DFT results

* AlCo (C2/m), NM calculation: DFT-PBEsol density of states within about 0.2 eV of the Fermi level 0.807 states/eV per atom
* SiGe (P63/mmc): GFN1-xTB (tight binding) density of states within about 0.2 eV of the Fermi level 0.493 states/eV per atom, mean Fermi velocity 6.287 10⁵ m/s, shear modulus (Hill average) 34.34 GPa, Young's modulus (Hill average) 92.83 GPa, energy relative to the Imm2 structure 376.9 meV/atom
* SiNi3 (Pm-3m): DFT-r2SCAN (remark: doubtful) density of states within about 0.2 eV of the Fermi level 0.459 states/eV per atom
* MoZrN2 (P-6m2), (0001) plane strained biaxially by +3%: DFT-PBE density of states within about 0.2 eV of the Fermi level 0.266 states/eV per atom, mean Fermi velocity 2.279 10⁵ m/s, energy relative to the unstrained cell 33.00 meV/atom, mean in-plane stress, positive in tension 14.90 GPa
* GeS (F-43m), under 2 GPa pressure: DFT-r2SCAN density of states within about 0.2 eV of the Fermi level 0.157 states/eV per atom, mean Fermi velocity 3.530 10⁵ m/s, enthalpy relative to the rocksalt structure 406.4 meV/atom
* Pb4AuRh (I422): DFT-PBEsol density of states within about 0.2 eV of the Fermi level 0.541 states/eV per atom
* SrRuO3 (Pm-3m), at 10 GPa: DFT-PBE density of states within about 0.2 eV of the Fermi level 0.551 states/eV per atom, spin polarisation near the Fermi level 4.33 %, largest spin moment on one atom 0.913 μB; vs lab value: SrRuO3 (Pnma) at ambient pressure: ordered moment 1.4 μB (for Ru, neutron powder diffraction)
* AgIrMoNb (Pmm2), cell parameters taken from WMoIrAg: rSCAN density of states within about 0.2 eV of the Fermi level 0.697 states/eV per atom, mean Fermi velocity 4.030 10⁵ m/s